DFT results

Calculations on CaAl2Sb (P4/mmm) with PBEsol yield a cell volume per atom of 21.9 Å³/atom.
With LAK, we obtain for CsRbSnI6 (P42/mmc) a cell volume per atom of 45.6 Å³/atom.
Calculations on C4H5F3O3 (P-1) (at 6 GPa) with HSE06+D3 yield a cell volume per atom of 7.8 Å³/atom. When C4H5F3O3 (P-1) at ambient pressure is measured, the volume is 9.98 Å³/atom (100 K, diffraction).
With PBEsol, we obtain for Cu3RuF7 (Cm) a cell volume per atom of 12.7 Å³/atom.
With PET-OMat-S (machine-learned potential), we obtain for IrCuNi2Al4 (R-3m) a cell volume per atom of 12.8 Å³/atom.
With CHGNet 0.3.0 (machine-learned potential), we obtain for wurtzite aluminum phosphide (-1.5% biaxial strain in the (0001) plane) a cell volume per atom of 20.7 Å³/atom.
Calculations on Pt4Ni3 (R3) (no spin) with HSE12s yield a cell volume per atom of 13.6 Å³/atom.
Calculations on Sr2Nb2O7 (C2/m) with PBEsol yield a cell volume per atom of 17.6 Å³/atom. In the lab, Sr2Nb2O7 (Cmc21) shows a volume of 13.58 Å³/atom (diffraction).
Calculations on C12H6Se6 (C2/c) (at 8 GPa) with r2SCAN+D4 yield a cell volume per atom of 11.4 Å³/atom. In experiments on C12H6Se6 (C2/c) at ambient pressure, the volume is 16.01 Å³/atom (295 K, diffraction).
Calculations on SbAl4PAs4 (Imm2) with r²SCAN yield a cell volume per atom of 24.3 Å³/atom.
With HSE06, we obtain for Hf2CoAl3 (P63/mmc) (remark: doubtful) a cell volume per atom of 16.6 Å³/atom.
With GFN1-xTB (tight binding), we obtain for AlB5N6 (P3m1) (-2.4% biaxial strain in the (10-10) plane) a cell volume per atom of 6.5 Å³/atom.
With SevenNet-0 (machine-learned potential), we obtain for FePd6Sb (P4/mmm) a cell volume per atom of 15.7 Å³/atom.
With HISS, we obtain for RhCo3Ni2Pt6 (I4/mmm) (remark: doubtful: the cell isn't fully relaxed) a cell volume per atom of 14.1 Å³/atom.
Calculations on ScCrW4 (Cm) (at 1.5 GPa) with HSE06 yield a cell volume per atom of 15.7 Å³/atom.
Calculations on Ga3Al5N7Sb (P3m1) with OFR2 yield a cell volume per atom of 12.8 Å³/atom.
With HSE06, we obtain for Ta4RhNi (I422) a cell volume per atom of 16.2 Å³/atom.
With LDA, we obtain for C50H60N4S2 (P-1) (at 4 GPa) a cell volume per atom of 7.1 Å³/atom. In the lab, C50H60N4S2 (P-1) at ambient pressure shows a volume of 9.71 Å³/atom (293 K, diffraction).
With r²SCAN, we obtain for Ni2Cu4Al9 (P-3m1) (at 5 GPa) a cell volume per atom of 13.6 Å³/atom.
With r²SCAN, we obtain for Os3Pd4 (C2/m) a cell volume per atom of 14.5 Å³/atom.
Calculations on LiCd2GaSe3S (Cc) with r²SCAN yield a cell volume per atom of 25.2 Å³/atom.
With PBEsol, we obtain for Cu4In2Sn (R-3m) a cell volume per atom of 16.9 Å³/atom.
With r²SCAN, we obtain for Ni2Ge (dinickel germanide) (P-62m) (-1% biaxial strain in the (0001) plane) a cell volume per atom of 11.7 Å³/atom.
With r²SCAN, we obtain for CrPt2In (P4/mmm) a cell volume per atom of 16.3 Å³/atom.
With SCAN, we obtain for Cs6AgAuO2 (P-6m2) a cell volume per atom of 38.4 Å³/atom.
Calculations on YAl2Hf3C5N (P1) with PET-OMAD-S (machine-learned potential) yield a cell volume per atom of 12.1 Å³/atom.
With MACE-MPA-0+D3(BJ) (machine-learned potential), we obtain for rhombohedral arsenic telluride (+2.4% uniaxial strain along [0001]) a cell volume per atom of 27.0 Å³/atom. Measurements on unstrained As2Te3 (C2/m) find a volume of 28.45 Å³/atom (diffraction).
With r²SCAN, we obtain for Ca2Pb4Se3S3 (P2/m) a cell volume per atom of 27.1 Å³/atom.
With r²SCAN, we obtain for CsHgN3O6 (R3) a cell volume per atom of 15.5 Å³/atom.
Calculations on Sc3Te2S2 (C2/m) with PBEsol yield a cell volume per atom of 22.7 Å³/atom.
Calculations on Ba2SnGeO6 (P4/mmm) (+2.4% biaxial strain in the (001) plane) with PBEsol yield a cell volume per atom of 13.5 Å³/atom.
Calculations on double perovskite Ba2ZnMoO6 with r²SCAN yield a cell volume per atom of 13.4 Å³/atom.